DFT results

* AlB2N3 (R32): rVV10 heat of formation -0.87 eV atom⁻¹
* BaPbO2 (Pma2): revTPSS (remark: doubtful: it includes the strain energy of another functional's geometry) heat of formation -1.87 eV atom⁻¹
* h-BN-type MgO: PBE+D3(BJ) heat of formation -2.65 eV atom⁻¹ [observed: MgO (NaCl type, Fm-3m): formation enthalpy = -601.7 kJ/mol, or -3.118 eV/atom (298 K)]
* 4H-ZnS, started as P63mc (form 1): PBEsol heat of formation -0.90 eV atom⁻¹ [observed: ZnS (F-43m): formation enthalpy = -206 kJ/mol (298 K, thermochemical tables)]
* MnCo3PbSi3 (R3): optB88-vdW (remark: doubtful: it includes the strain energy of another functional's geometry) heat of formation -0.03 eV atom⁻¹
* Si5C2Ge3 (I-4m2): PBEsol heat of formation 0.24 eV atom⁻¹
* Y2Lu5GaN8 (P4/mmm): r2SCAN heat of formation -1.74 eV atom⁻¹
* SrZn2Sb2 (P-3m1): SevenNet-l3i5 (machine-learned potential) heat of formation -0.49 eV atom⁻¹
* Ta2NbN3 (P-6): MACE-MPA-0 (machine-learned potential) heat of formation -1.01 eV atom⁻¹
* Sn3GeO8 (I-42m): PBE (remark: doubtful: it includes the strain energy of another functional's geometry) heat of formation -1.52 eV atom⁻¹
* InAl5N6 (P31m): r2SCAN heat of formation -1.41 eV atom⁻¹
* TaWTi2Si4 (Pmm2): PBEsol heat of formation -0.40 eV atom⁻¹
* Hf2NbN2 (R3m): PBE heat of formation -1.35 eV atom⁻¹
* HfSiC2 (P6_3mc): PBEsol heat of formation -0.06 eV atom⁻¹
* Zn4SnSiO8 (I-4): PBEsol heat of formation -1.73 eV atom⁻¹
* Co3Cu (P-3m1): SCAN (remark: doubtful: it includes the strain energy of another functional's geometry) heat of formation 0.03 eV atom⁻¹
* MoHfTe4 (P-6m2): rev-vdW-DF2 heat of formation -0.43 eV atom⁻¹
* Pd2CdAl3 (Fmm2): PBEsol heat of formation -0.46 eV atom⁻¹
* Na2Zn2CSe (P4mm): PBEsol heat of formation 0.00 eV atom⁻¹
* GaAlNP (R3m): TPSS (remark: doubtful: it includes the strain energy of another functional's geometry) heat of formation -0.41 eV atom⁻¹
* TiAlN2 (P4/mmm): PBEsol heat of formation -1.48 eV atom⁻¹
* PbGeSi14 (P-42m): r2SCAN heat of formation 0.10 eV atom⁻¹
* Cr3Fe3Ga2 (Amm2): SevenNet-l3i5 (machine-learned potential) (remark: doubtful: it relaxed to a cell whose proportions differ from the given one's by over 8%) heat of formation -0.05 eV atom⁻¹
* GeSiO4 (Imm2): PBE heat of formation -2.16 eV atom⁻¹